First-principles data

scheelite-type ScVO4 in I41/a, tetragonal by PET-OMAD-S (machine-learned potential) (remark: without LO-TO splitting) -> maximum zone-center phonon frequency (no LO-TO splitting) 811 cm⁻¹ [experiment: highest zone-centre phonon = 826.1 cm⁻¹ (powder, Raman)]
In2Al2P3As in P-4m2, tetragonal by HSE06 -> unit-cell parameter a 4.052 Å, c 11.48 Å, density ρ 3.978 g cm⁻³, mean nearest-neighbour distance 2.460 Å, shortest Al nearest-neighbour distance 2.398 Å, distance from aluminum to the furthest atom in its first coordination sphere 2.409 Å
Zr3Mo in Immm, orthorhombic by LDA -> DOS within ~0.2 eV of E_F 1.089 states/eV per atom, ⟨v_F⟩ 3.550 10⁵ m/s
A15 Zr3Sn by HSE12 -> theoretical E_gap 0.00 eV [experiment: band gap = 0 eV (A15, a metal, no gap)]